Computed values

Bi2Si2O7 (C2/m)
functional: HSE06 hybrid DFT
theoretical Eg^dir: 3.551 eV

V3Ni5 (Pbam), neutral Ni vacancy (site 1 of 3), 32-atom cell, Ni-rich
functional: r2SCAN meta-GGA
E_f: 2.15 eV

ε-Au3In
functional: r2SCAN meta-GGA
unit-cell edge length a: 4.726 Å
b: 6.025 Å
unit cell dimension c: 5.171 Å
ρ: 15.92 g/cm3
average nearest-neighbour interatomic distance: 2.914 Å
minimum nearest-neighbour distance: 2.911 Å
experiment: a = 4.746, b = 5.864, c = 5.168 Å (diffraction, on the paper's own axes)

1T-Ta2CS2 (P-3m1)
functional: r²SCAN+rVV10
DOS near EF (about ±0.2 eV): 0.248 states/eV per atom

Mg4ZnSSe4 (P1)
functional: AK13
me*: 0.40 m_0

Rb2NaMnH6 (P-3m1), neutral vacant Mn site, 60-atom host supercell
functional: HISS
remark: doubtful: differences from other cells or methods may come from unequal k-meshes, smearings or other settings
highest spin moment of any atom: 2.713 μB

CuHgO2 (C2/m), (010) face, 9.0 Å thin film
functional: DFT (PBEsol)
average nearest-neighbour interatomic distance: 1.939 Å
vertical distance between the film's topmost and bottommost nuclei: 6.952 Å
minimum nearest-neighbour distance: 1.830 Å

P2WO8 (P-3m1)
functional: rVV10
remark: without LO-TO splitting
highest-frequency Γ mode without LO–TO splitting: 1246 1/cm

Al3N2P (Cm), neutral vacant N site (site 4 of 4), 36-atom host supercell
functional: r²SCAN+rVV10
net spin magnetisation per cell: 1 μB
highest spin moment of any atom: 0.077 μB

SrCuBi (P-6m2), (11-20) surface, 18.2 Å film
functional: r2SCAN meta-GGA
specific surface energy: 0.75 J/m^2

ordered Sr0.25Ca0.75Pt2 (Cm), Ba replacing Ca (next to 1 Ca, 12 Pt and 3 Sr), 1-in-9 replacement
functional: PET-OMat-S (machine-learned potential)
ΔE_sub: 0.72 eV

PdN2O6, neutral vacant N site in a sheet, 36-atom simulation cell, with respect to the elemental phases
functional: SCAN
remark: doubtful: it includes the strain energy of another functional's geometry
E_f: 1.84 eV

gamma-MnO2 (C2/m)
functional: SevenNet-0 (machine-learned potential)
remark: not the ground state
cell volume per atom: 10.4 Å^3/atom
experiment: volume 9.73 Å³/atom (diffraction)

Ba2Pt5Au5 (Pmmm), Hg substituting for Au (next to 2 Au and 4 Pt), 20% Hg
functional: r²SCAN+SOC
DOS near EF (about ±0.4 eV): 0.412 states/eV per atom

Sc2Zr2Ag (I4/mmm), (110) face, 6.7 Å thin film
functional: HSE06 hybrid DFT
remark: doubtful: it includes the strain energy of another functional's geometry
specific surface energy: 1.24 J/m^2

Cr3Si-type Nb3Al
functional: DFT (PBEsol)
DOS near EF (about ±0.4 eV): 1.266 states/eV per atom

Ba3W2O9 (R-3m), Ca replacing Ba (site 1 of 2), 1-in-12 replacement
functional: r2SCAN meta-GGA
ΔE_sub: 0.51 eV

BaCoF6 (R-3m), (11-20) surface, 7.3 Å film
functional: HSE06 hybrid DFT
ionization potential (IP): 10.44 eV

TaCoSi (F-43m), Nb replacing Ta, 1-in-8 replacement
functional: r²SCAN+rVV10
ΔE_sub: -0.05 eV

LiBaSb (P63/mmc), Na replacing Li, 1-in-8 replacement
functional: PBEsol+D3(BJ)
remark: doubtful: it includes the strain energy of another functional's geometry
ΔE_sub: 0.52 eV

TaMoN2 (P-3m1), (11-20) face, 8.6 Å thin film
functional: DFT (PBEsol)
DOS near EF (about ±0.2 eV): 0.479 states/eV per atom

LaAlTaNbO8 (P2)
functional: HSE06 hybrid DFT
average distance between Ta and its 4 nearest neighbours: 1.966 Å
average distance between Nb and its 4 nearest neighbours: 1.876 Å

CdBr2 (R-3m), sheet, 1 layer
functional: r²SCAN+D3(BJ)
cleaving energy: 0.20 J/m^2

Ca6Mg5Al (C2/m), neutral vacant Ca site (next to 2 Al, 6 Ca and 6 Mg), 24-atom host supercell
functional: r2SCAN meta-GGA
average outward displacement of the defect's nearest neighbors: -0.351 Å
max. displacement of host atoms: 1.432 Å